Compound, Symmetry, Case, Method, Result, measured
Hg3ZnTe4, R3m, -, DFT-r2SCAN, a-axis lattice constant 4.565 Å; c-axis length 44.87 Å, -
fluorite calcium difluoride, -, "Rh-on-Ca substitution, 1 out of 8", DFT-PBEsol, a-axis lattice constant 5.410 Å; mean dopant-site bond length (CN = 8) 2.326 Å; ΔV_atom/V_atom -0.835 %, -
epsilon-Fe₅Al₈, -, "As-on-Al substitution (12-fold site), 1 out of 16", DFT-r2SCAN, a-axis lattice constant 8.803 Å; mean dopant-site bond length (CN = 12) 2.567 Å; ΔV_atom/V_atom 0.922 %, -
ScInTe₂, R-3m, -, DFT-PBEsol, a-axis lattice constant 4.141 Å; c-axis length 23.44 Å; calculated density 5.941 g/cc; average distance from each atom to its closest neighbor 3.007 Å; shortest interatomic distance 2.920 Å, -
YCrO4F, C2/m, "S substituting for O (site 1 of 3), 1 in 16", DFT-HSE06, a-axis lattice constant 9.137 Å; cell length b 7.130 Å; c-axis length 6.875 Å; d_avg (doped site to nearest atom) 1.989 Å; ΔV_atom/V_atom 2.957 %, -
CsGdS₂, P6₃/mmc, -, DFT-PBEsol, a-axis lattice constant 4.079 Å; c-axis length 15.82 Å, a = 4.111 Å
Zr2NbCN2, P-3m1, -, DFT-r2SCAN, a-axis lattice constant 3.237 Å; c-axis length 7.871 Å; calculated density 7.334 g/cc; average distance from each atom to its closest neighbor 2.272 Å; shortest interatomic distance 2.239 Å, -
CaPd₆Sn₆, C2/m, "Sb-on-Sn substitution (site 2 of 3), 1 out of 12", DFT-r2SCAN, a-axis lattice constant 10.59 Å; cell length b 9.887 Å; c-axis length 5.747 Å; mean dopant-site bond length (CN = 6) 2.765 Å; ΔV_atom/V_atom 0.254 %, -
2H-SiC, P63mc, -, DFT-HSE06, a-axis lattice constant 3.071 Å; c-axis length 5.036 Å, "a = 3.082, c = 5.039 Å (α, hexagonal)"
M-yttrium orthotantalate, -, "Fe-on-Ta substitution, 1 out of 4", DFT-r2SCAN, a-axis lattice constant 6.876 Å; cell length b 10.93 Å; c-axis length 4.994 Å; mean dopant-site bond length (CN = 4) 1.777 Å; ΔV_atom/V_atom -1.864 %, -
Fe4Co3Pd, I4/mmm, "Ni substituting for Co (next to 4 Co and 8 Fe), 1 in 12", DFT-PBEsol, a-axis lattice constant 3.801 Å; c-axis length 12.82 Å; mean dopant-site bond length (CN = 12) 2.509 Å; ΔV_atom/V_atom -0.103 %, -
PtNi₂B, Cmcm, -, DFT-r2SCAN, a-axis lattice constant 2.836 Å; cell length b 8.363 Å; c-axis length 7.041 Å, -